Compound & Space group & System & Method & Remark & Volume [Å³/atom] & measured \\
\hline
HgCs$_2$ClBr$_3$ & Immm & ε$_{biax}$ = +1% in the (100) plane & PBEsol & - & 38 & - \\
IrGa & Pnma & - & r²SCAN & - & 15 & IrGa (Pm-3m): volume 13.55 Å³/atom (diffraction) \\
BeTe & F-43m & - & PBEsol & - & 22 & - \\
HgSc2Se4 & P-42m & - & mBEEF & - & 31 & - \\
Hg$_6$S$_2$TeSe$_3$ & P1 & - & r²SCAN & - & 29 & - \\
Hf-Pt compound HfPt & P4/nmm & - & HSE06 & - & 19 & HfPt (Pm-3m): volume 16.85 Å³/atom (diffraction) \\
Ti-Au-Ga compound TiAuGa & F$\bar{4}$3m & - & MS2 & - & 18 & - \\
NbTa$_2$AsP$_2$ & Amm2 & - & MACE-MPA-0 (machine-learned potential) & - & 16 & - \\
Au4Pd3 & I4/mmm & - & SevenNet-l3i5 (machine-learned potential) & - & 17 & - \\
Sb3AsO4F4 & P1 & - & SevenNet-l3i5+D3(BJ) (machine-learned potential) & doubtful: it relaxed to a cell whose proportions differ from the given one's by over 8% & 17 & - \\
Ti-Ru compound Ti$_5$Ru & Cmmm & - & r²SCAN & - & 16 & - \\
Y-Rh-Ga compound YRh$_3$Ga$_2$ & P6/mmm & - & r²SCAN & - & 17 & - \\
TaGa$_2$AsO$_8$ & Cmmm & - & PBEsol & - & 10 & - \\
wurtzite BeS & - & - & rVV10 & - & 15 & - \\
Sb2Te3 & Fdd2 & - & HSE06 & - & 35 & Sb2Te3 (R-3m): volume 31.97 Å³/atom (302 K, diffraction) \\
Cd4STe3 & Pmm2 & - & PBEsol & - & 32 & - \\
Ba2SiS4 & Ama2 & - & PET-OMAD-S (machine-learned potential) & - & 28 & - \\
TiCuAl2 & P4/mmm & - & revTPSS & - & 14 & - \\
strontium nickel fluoride SrNiF$_6$ & R$\bar{3}$m & 16 GPa & PBEsol & - & 10 & SrNiF6 (R-3m) at ambient pressure: volume 12.02 Å³/atom (diffraction) \\
Mn-In compound MnIn & P6/mmm & - & PBEsol & - & 19 & - \\
scandium carbide Sc$_2$C & P$\bar{3}$m1 & - & PET-OMat-S (machine-learned potential) & - & 18 & - \\
Zn-Mg-Al compound Zn$_2$MgAl$_2$ & I4/mmm & - & vdW-DF-cx & - & 18 & - \\
calcium gold phosphide Ca$_2$AuP & Fm$\bar{3}$m & - & PET-OMat-S (machine-learned potential) & - & 23 & - \\
AuGaSe2 & I-42m & - & SevenNet-l3i5 (machine-learned potential) & - & 28 & - \\
H5NCl2 & Imm2 & at 4 GPa & rVV10 & - & 12 & - \\
Ni-Co-Ga compound NiCoGa$_2$ & P4/mmm & - & r2SCAN+rVV10 & - & 12 & - \\
Rh-Pt-Cd compound RhPt$_2$Cd & C2/m & - & MACE-MPA-0 (machine-learned potential) & - & 16 & - \\
Mo-Ru compound MoRu$_3$ & Pmmn & - & PET-OMAD-S (machine-learned potential) & - & 14 & - \\
KRbZnSe2 & Ima2 & - & HSE06 & - & 31 & - \\
hafnium ruthenium boride HfRu$_3$B & Pm$\bar{3}$m & - & SevenNet-l3i5 (machine-learned potential) & - & 14 & - \\
tin lead silicide Sn$_2$PbSi$_5$ & P$\bar{4}$2m & - & r²SCAN & - & 26 & - \\
lithium thallium iodide Li$_2$TlI$_3$ & P$\bar{4}$m2 & 4 GPa & BEEF-vdW & - & 30 & - \\